Crystal & Space group & Theory & Volume [Å³/atom] & experimental value \\
\hline
Ni$_2$B (dinickel boride) & I4/mcm, tetragonal & r²SCAN+D3 & 8.4 & volume = 8.82 Å³/atom (diffraction) \\